Benchmark for Se2Br2 (P21/c)

Volume
- calculated, r2SCAN+D4: 32.6 Å³/atom
- calculated, r2SCAN+rVV10: 31.52 Å³/atom
- measured: 32.36 Å³/atom (diffraction)